DFT results

At the DFT (r2SCAN) level, Cr substituting for W in WCo2Al (P4/mmm) (1 in 8) shows a length of lattice vector a of 2.692 Å, a lattice parameter c of 6.557 Å, an avg. dopant–NN distance (12 neighbors) of 2.597 Å and a volume change per atom of -1.049 %. In experiments on InS (Pnnm), a = 4.451, b = 10.65, c = 3.946 Å (orthorhombic, single crystal, 275 K, single-crystal X-ray diffraction, on the paper's own axes). According to hybrid DFT (HSE06), InS (Pnnm) has a length of lattice vector a of 4.886 Å, a cell parameter along the b axis of 10.56 Å and a lattice parameter c of 3.956 Å. At the DFT (r2SCAN) level, BaCaAg2As2 (P-3m1) shows a length of lattice vector a of 4.549 Å and a lattice parameter c of 8.321 Å. According to DFT (r2SCAN), Sb substituting for As (site 1 of 6) in InGaAl4As6 (P3m1) (1 in 24) has a length of lattice vector a of 4.067 Å, a lattice parameter c of 20.11 Å, an avg. dopant–NN distance (4 neighbors) of 2.600 Å and a volume change per atom of 1.091 %. According to DFT (r2SCAN), Pd₄CaSr₂Sb₃ (C222) has a length of lattice vector a of 6.535 Å, a cell parameter along the b axis of 6.541 Å and a lattice parameter c of 11.19 Å. At the DFT (r2SCAN) level, As substituting for Sb in Ga4P3Sb (P1) (1 in 4) shows a length of lattice vector a of 3.951 Å, a cell parameter along the b axis of 6.845 Å, a lattice parameter c of 6.851 Å, an avg. dopant–NN distance (4 neighbors) of 2.435 Å and a volume change per atom of -1.570 %. At the DFT (r2SCAN) level, a silver-on-gold substitution (site 3 of 4) in Au₈Pd₃ (C2/m) (1 in 24) shows a length of lattice vector a of 9.043 Å, a cell parameter along the b axis of 4.097 Å, a lattice parameter c of 10.29 Å, an avg. dopant–NN distance (12 neighbors) of 2.865 Å and a volume change per atom of -0.045 %. At the DFT (r2SCAN) level, a zirconium-on-gallium substitution in zinc-blende GaN (F-43m) (1 in 16) shows a length of lattice vector a of 4.556 Å, an avg. dopant–NN distance (4 neighbors) of 2.064 Å and a volume change per atom of 3.337 %.